Benchmark for Sb2Te3 (R-3m)

Formation energy. Calculations give -0.135 eV/atom with r2SCAN+D3(BJ), -0.158 eV/atom with PET-MAD-S 1.6+D3(BJ) (machine-learned potential), -0.127 eV/atom with HSE06+D3, -0.128 eV/atom with PET-OMat-S+D3(BJ) (machine-learned potential), -0.137 eV/atom with vdW-DF-cx, -0.125 eV/atom with DFT (LDA), -0.135 eV/atom with r2SCAN+D4, 0.042 eV/atom with r2SCAN+rVV10, -0.114 eV/atom with PBEsol+D3(BJ), -0.149 eV/atom with SevenNet-0+D3(BJ) (machine-learned potential), -0.126 eV/atom with PBE+D3(BJ), -0.135 eV/atom with PBE+D3, -0.143 eV/atom with SevenNet-l3i5+D3(BJ) (machine-learned potential) and -0.121 eV/atom with DFT-PBEsol. Experiment gives -56.5 kJ/mol, or -0.117 eV/atom (formation enthalpy, rhombohedral, 298 K), -13.9 kcal/mol, or -0.121 eV/atom (formation enthalpy, 298 K, EMF) and -59.05 kJ/mol, or -0.1224 eV/atom (formation enthalpy, powder, 298 K, EMF with glycerol electrolyte).

Cohesive energy. Calculations give 2.58 eV/atom with r2SCAN+rVV10. In the lab it is 2.53 eV per atom (heats of formation).

Highest zone-center phonon (calculated without LO-TO splitting). Calculations give 163.3 cm⁻¹ with PET-OMAD-S+D3(BJ) (machine-learned potential), 179.3 cm⁻¹ with PET-MAD-S 1.6+D3(BJ) (machine-learned potential), 173.9 cm⁻¹ with MACE-MPA-0+D3(BJ) (machine-learned potential), 174.9 cm⁻¹ with PBEsol+D3(BJ), 148.8 cm⁻¹ with vdW-DF2, 173 cm⁻¹ with r2SCAN+D4, 160.1 cm⁻¹ with PET-OMat-S+D3(BJ) (machine-learned potential), 167.5 cm⁻¹ with PBE+D4, 156.7 cm⁻¹ with optB88-vdW, 165.4 cm⁻¹ with vdW-DF-cx, 173.2 cm⁻¹ with r2SCAN+rVV10, 164.8 cm⁻¹ with PBE+D3, 167.6 cm⁻¹ with PBE+D3(BJ) and 167.7 cm⁻¹ with DFT (LDA). Experiment gives 166.4 cm⁻¹ (Raman).

Volume. Calculations give 29.62 Å³/atom with PET-OMAD-S+D3(BJ) (machine-learned potential), 29.79 Å³/atom with PBEsol+D3(BJ), 32.68 Å³/atom with r2SCAN+D3(BJ), 33.27 Å³/atom with revPBE+D3, 34.34 Å³/atom with optB88-vdW, 31.53 Å³/atom with MACE-MPA-0+D3(BJ) (machine-learned potential), 30.94 Å³/atom with DFT (LDA), 38.91 Å³/atom with vdW-DF2, 32.82 Å³/atom with PBE+D3, 31.49 Å³/atom with DFT-PBEsol, 31.45 Å³/atom with PBE+D3(BJ), 31.42 Å³/atom with PBE+D4, 31.62 Å³/atom with CHGNet 0.3.0+D3(BJ) (machine-learned potential) and 32.74 Å³/atom with vdW-DF-cx. Experiment gives 31.24 Å³/atom (diffraction) and 31.97 Å³/atom (302 K, diffraction).

Density. Calculations give 6.67 g/cm³ with r2SCAN+rVV10, 6.84 g/cm³ with HSE06+D3, 6.77 g/cm³ with DFT (LDA), 6.6 g/cm³ with DFT-PBEsol and 6.614 g/cm³ with PBE+D3(BJ). In the lab it is 6.5 g/cm³ (300 K), 6.29 g/cm³ (solid at its melting point), 6.49 g/cm³ and 6.44 g/cm³ (tetradymite).

Young's modulus. Calculations give 63.95 GPa with PBE+D3(BJ), 51.18 GPa with revPBE+D3, 44.81 GPa with PET-MAD-S 1.6+D3(BJ) (machine-learned potential), 69.92 GPa with DFT (LDA), 55.03 GPa with PET-OMAD-S+D3(BJ) (machine-learned potential), 68.9 GPa with vdW-DF-cx, 60 GPa with DFT-PBEsol, 52.98 GPa with rev-vdW-DF2, 33.44 GPa with SevenNet-0+D3(BJ) (machine-learned potential), 33.15 GPa with optB88-vdW, 38.05 GPa with PET-OMat-S+D3(BJ) (machine-learned potential) and 44.34 GPa with SevenNet-l3i5+D3(BJ) (machine-learned potential). Measurements give 45 GPa (polycrystal, 300 K, resonant ultrasound).

Shear modulus. Calculations give 25.8 GPa with PBE+D3(BJ), 12.19 GPa with SevenNet-0+D3(BJ) (machine-learned potential), 21.09 GPa with revPBE+D3, 27.46 GPa with vdW-DF-cx, 24 GPa with DFT-PBEsol, 16.88 GPa with SevenNet-l3i5+D3(BJ) (machine-learned potential), 13.83 GPa with optB88-vdW, 28 GPa with DFT (LDA), 17.99 GPa with PET-MAD-S 1.6+D3(BJ) (machine-learned potential), 15.22 GPa with PET-OMat-S+D3(BJ) (machine-learned potential), 21.03 GPa with PET-OMAD-S+D3(BJ) (machine-learned potential) and 21.34 GPa with rev-vdW-DF2. Experiment gives 18 GPa (polycrystal, 300 K, resonant ultrasound).

Lattice constant a. Calculations give 4.274 Å with PBE+D3(BJ). Experiment gives 4.26 Å and 4.25 Å (tellurantimony, tellurobismuthite type).

Bulk modulus. Calculations give 25.38 GPa with PET-OMat-S+D3(BJ) (machine-learned potential), 18.32 GPa with optB88-vdW, 39.59 GPa with SevenNet-l3i5+D3(BJ) (machine-learned potential), 34.17 GPa with rev-vdW-DF2, 29.76 GPa with revPBE+D3, 46.45 GPa with DFT (LDA), 37 GPa with DFT-PBEsol, 43.32 GPa with SevenNet-0+D3(BJ) (machine-learned potential), 29.3 GPa with PET-MAD-S 1.6+D3(BJ) (machine-learned potential), 40.64 GPa with PBE+D3(BJ), 46.77 GPa with vdW-DF-cx and 47.88 GPa with PET-OMAD-S+D3(BJ) (machine-learned potential). Experiment gives 40 GPa (equation of state with B' = 4.0), 36.1 GPa (alpha, rhombohedral, powder, equation of state from earlier experiments), 30.2 GPa (powder, high-pressure X-ray diffraction) and 44.8 GPa (single crystal).

Lattice constant c. Calculations give 29.82 Å with PBE+D3(BJ). In the lab it is 30.48 Å (hexagonal) and 30.3 Å (tetradymite, 298 K).